| Crystal | Space group | Case | Method | Result | measured |
|---|---|---|---|---|---|
| Pt6STe5 | Cm, monoclinic | - | GGA-PBEsol | a-axis lattice constant 6.748 Å; length of lattice vector b 11.67 Å; unit cell dimension c 6.986 Å; ρ 11.76 g cm⁻³; mean nearest-neighbour (NN) spacing 2.506 Å; β (conventional cell) 109.2 deg | - |
| marcasite iron(II) disulfide | - | -1% biaxial strain parallel to (001) | LDA | a-axis lattice constant 4.304 Å; length of lattice vector b 5.256 Å; unit cell dimension c 3.345 Å; ρ 5.264 g cm⁻³; mean nearest-neighbour (NN) spacing 2.162 Å; shortest Fe–neighbor distance in the first coordination shell 2.162 Å | FeS2 (marcasite, Pnnm): a = 4.447, b = 5.429, c = 3.385 Å (single crystal, 160 K, Pnnm setting, single-crystal X-ray diffraction, on the paper's own axes); unstrained FeS2 (marcasite, Pnnm): density 4.89 g/cm³ |
| ordered Ba0.5Ca0.5HfO3 | Pmm2, orthorhombic | - | GGA-PBEsol | a-axis lattice constant 4.098 Å; length of lattice vector b 5.801 Å; unit cell dimension c 5.870 Å; ρ 7.501 g cm⁻³; mean nearest-neighbour (NN) spacing 2.147 Å | - |
| Ni3Ag3Sn2 | Pm, monoclinic | - | GGA-PBEsol | a-axis lattice constant 5.224 Å; length of lattice vector b 4.333 Å; unit cell dimension c 5.447 Å; ρ 9.942 g cm⁻³; mean nearest-neighbour (NN) spacing 2.588 Å; β (conventional cell) 93.11 deg | - |
| Al2In2BiAs2Sb | Pmm2, orthorhombic | uniaxial [010] strain of -3% | GGA-PBE | a-axis lattice constant 4.455 Å; length of lattice vector b 8.485 Å; unit cell dimension c 6.348 Å; ρ 5.289 g cm⁻³; mean nearest-neighbour (NN) spacing 2.617 Å; shortest Al–neighbor distance in the first coordination shell 2.525 Å | - |
| Zr2InS3 | P-3m1 | at 1 GPa | GGA-PBE | a-axis lattice constant 3.661 Å; unit cell dimension c 11.15 Å; ρ 5.047 g cm⁻³; mean nearest-neighbour (NN) spacing 2.707 Å; shortest In–neighbor distance in the first coordination shell 3.353 Å; longest In bond length in the first coordination shell 3.661 Å | - |
| CoZrH3 | Cmcm, orthorhombic | FM ordering | rev-vdW-DF2 | a-axis lattice constant 3.521 Å; length of lattice vector b 10.35 Å; unit cell dimension c 4.270 Å; ρ 6.535 g cm⁻³; mean nearest-neighbour (NN) spacing 1.742 Å | CoZrH3 (Cmcm): a = 3.527, b = 10.463, c = 4.343 Å (powder, 298 K, diffraction, on the paper's own axes), density 6.5 g/cm³ |
| CTi3O8 | R3m, rhombohedral | - | GGA-PBEsol | a-axis lattice constant 5.414 Å; unit cell dimension c 27.92 Å; ρ 1.994 g cm⁻³; mean nearest-neighbour (NN) spacing 1.612 Å | - |
| mercuric telluride | F-43m, cubic | - | LDA | a-axis lattice constant 6.427 Å; ρ 8.211 g cm⁻³; mean nearest-neighbour (NN) spacing 2.783 Å | a = 6.429 Å (sphalerite, 298 K), density 8.07 g/cm³ (zincblende) |
| Mg10GeBi | C2, monoclinic | +1.6% biaxial strain parallel to (001) | GGA-PBE | a-axis lattice constant 11.17 Å; length of lattice vector b 5.576 Å; unit cell dimension c 9.475 Å; ρ 3.124 g cm⁻³; mean nearest-neighbour (NN) spacing 3.070 Å; shortest Bi–neighbor distance in the first coordination shell 3.220 Å | - |
| Cs3ZnBr5 | I4/mcm | - | r²SCAN | a-axis lattice constant 9.690 Å; unit cell dimension c 15.22 Å; ρ 4.014 g cm⁻³; mean nearest-neighbour (NN) spacing 2.966 Å | a = 9.633, c = 15.141 Å (X-ray diffraction) |
| Cr2VAs2I2 | C2/m, monoclinic | uniaxial [001] strain of +2.4% | GGA-PBEsol | a-axis lattice constant 13.45 Å; length of lattice vector b 3.780 Å; unit cell dimension c 6.941 Å; ρ 5.834 g cm⁻³; mean nearest-neighbour (NN) spacing 2.548 Å; shortest As–neighbor distance in the first coordination shell 2.441 Å | - |
| TiBi2S6 | Fdd2, orthorhombic | +1.5% biaxial strain parallel to (001) | GGA-PBE | a-axis lattice constant 7.482 Å; length of lattice vector b 17.24 Å; ρ 3.312 g cm⁻³; mean nearest-neighbour (NN) spacing 2.252 Å; shortest Bi–neighbor distance in the first coordination shell 2.510 Å; longest Bi bond length in the first coordination shell 2.715 Å | - |
| ordered Ga0.5Al0.5BN2 | P3m1, trigonal | - | GGA-PBEsol | a-axis lattice constant 2.855 Å; unit cell dimension c 18.95 Å; ρ 4.328 g cm⁻³; mean nearest-neighbour (NN) spacing 1.674 Å | - |
| Si5C3Ge2 | R3m, rhombohedral | - | LDA | a-axis lattice constant 3.324 Å; unit cell dimension c 44.40 Å; ρ 3.773 g cm⁻³; mean nearest-neighbour (NN) spacing 1.971 Å | - |
| ScRh6C2Te2 | Pm, monoclinic | - | GGA-PBEsol | a-axis lattice constant 7.253 Å; length of lattice vector b 3.588 Å; unit cell dimension c 7.257 Å; ρ 9.431 g cm⁻³; mean nearest-neighbour (NN) spacing 2.152 Å; β (conventional cell) 118.6 deg | - |
| Ta2Nb3N5 | P-6m2 | +1.6% biaxial strain in the (0001) plane | GGA-PBEsol | a-axis lattice constant 2.978 Å; unit cell dimension c 14.24 Å; ρ 10.79 g cm⁻³; mean nearest-neighbour (NN) spacing 2.229 Å; shortest Nb–neighbor distance in the first coordination shell 2.230 Å; longest Nb bond length in the first coordination shell 2.238 Å | - |
| Ge2SeTe | R-3m | - | GGA-PBE | a-axis lattice constant 4.131 Å; unit cell dimension c 20.18 Å; ρ 5.877 g cm⁻³; mean nearest-neighbour (NN) spacing 2.888 Å | - |
| KZnP | P63/mmc, hexagonal | - | GGA-PBE | a-axis lattice constant 4.094 Å; unit cell dimension c 10.22 Å; ρ 3.032 g cm⁻³; mean nearest-neighbour (NN) spacing 2.736 Å; shortest K–neighbor distance in the first coordination shell 3.481 Å; longest K bond length in the first coordination shell 3.481 Å | a = 4.09, c = 10.14 Å (diffraction) |
| PbHgSeTe | P63mc | +1.6% biaxial strain in the (0001) plane | PBE+D3(BJ) | a-axis lattice constant 4.466 Å; unit cell dimension c 16.58 Å; ρ 7.126 g cm⁻³; mean nearest-neighbour (NN) spacing 2.825 Å; shortest Se–neighbor distance in the first coordination shell 2.623 Å; longest Se bond length in the first coordination shell 2.623 Å | - |
| fcc copper | - | - | GGA-PBEsol | a-axis lattice constant 3.558 Å; ρ 9.370 g cm⁻³; mean nearest-neighbour (NN) spacing 2.516 Å | a = 3.615 Å (face-centered cubic, 300 K), density 8.9 g/cm³ (fcc, 298 K) |
| TaNb2C3 | Immm, orthorhombic | uniaxial [001] strain of -1.5% | r²SCAN | a-axis lattice constant 3.182 Å; length of lattice vector b 4.485 Å; unit cell dimension c 9.356 Å; ρ 10.02 g cm⁻³; mean nearest-neighbour (NN) spacing 2.224 Å; shortest Ta–neighbor distance in the first coordination shell 2.212 Å | - |
| ordered Hf0.6Ti0.4N | Immm, orthorhombic | - | GGA-PBE | a-axis lattice constant 3.144 Å; length of lattice vector b 4.443 Å; unit cell dimension c 15.72 Å; ρ 10.61 g cm⁻³; mean nearest-neighbour (NN) spacing 2.211 Å | - |
| Sc7AlN8 | C2/m | +1.5% uniaxial strain along [010] | GGA-PBEsol | a-axis lattice constant 13.61 Å; length of lattice vector b 3.174 Å; unit cell dimension c 10.34 Å; ρ 4.313 g cm⁻³; mean nearest-neighbour (NN) spacing 2.185 Å; shortest N–neighbor distance in the first coordination shell 2.153 Å | - |
| ordered Sn0.25Si0.25Ge0.5 | P3m1, trigonal | - | GGA-PBE | a-axis lattice constant 4.176 Å; unit cell dimension c 20.53 Å; ρ 4.692 g cm⁻³; mean nearest-neighbour (NN) spacing 2.505 Å | - |
| GeSi3 | P-4m2 | - | GGA-PBEsol | a-axis lattice constant 3.888 Å; unit cell dimension c 5.494 Å; ρ 3.136 g cm⁻³; mean nearest-neighbour (NN) spacing 2.372 Å; shortest Si–neighbor distance in the first coordination shell 2.363 Å; longest Si bond length in the first coordination shell 2.398 Å | - |
| Ti5Al2C3 MAX phase | - | - | GGA-PBEsol | a-axis lattice constant 3.046 Å; unit cell dimension c 48.22 Å; ρ 4.234 g cm⁻³; mean nearest-neighbour (NN) spacing 2.243 Å | a = 3.064, c = 48.23 Å (powder, X-ray diffraction) |
| GaSb | I-4m2 | - | GGA-PBEsol | a-axis lattice constant 5.456 Å; unit cell dimension c 3.069 Å; ρ 6.960 g cm⁻³; mean nearest-neighbour (NN) spacing 2.834 Å; shortest Sb–neighbor distance in the first coordination shell 2.834 Å; longest Sb bond length in the first coordination shell 3.069 Å | GaSb (F-43m): density 5.61 g/cm³ (300 K) |
| GaAlNP | Pmm2, orthorhombic | - | GGA-PBE | a-axis lattice constant 3.510 Å; length of lattice vector b 3.576 Å; unit cell dimension c 4.950 Å; ρ 3.787 g cm⁻³; mean nearest-neighbour (NN) spacing 2.085 Å | - |
| ordered Hf0.75Zr0.25N | Cmmm, orthorhombic | uniaxial [001] strain of +1.5% | GGA-PBE | a-axis lattice constant 6.394 Å; length of lattice vector b 9.089 Å; unit cell dimension c 3.265 Å; ρ 11.95 g cm⁻³; mean nearest-neighbour (NN) spacing 2.259 Å; shortest Zr–neighbor distance in the first coordination shell 2.305 Å | - |
| Co3AgCuIn | P-6m2 | at 2.5 GPa | GGA-PBEsol | a-axis lattice constant 4.251 Å; unit cell dimension c 5.037 Å; ρ 9.752 g cm⁻³; mean nearest-neighbour (NN) spacing 2.474 Å; d_avg (Co site to first-shell neighbours) 2.698 Å | - |
| wurtzite zinc(II) oxide | P63mc, hexagonal | - | GGA-PBE | a-axis lattice constant 3.287 Å; unit cell dimension c 5.305 Å; ρ 5.444 g cm⁻³; mean nearest-neighbour (NN) spacing 2.003 Å; shortest Zn–neighbor distance in the first coordination shell 2.003 Å; longest Zn bond length in the first coordination shell 2.011 Å | a = 3.249, c = 5.205 Å (wurtzite, synthetic), density 5.68 g/cm³ (hexagonal (6mm), single crystal) |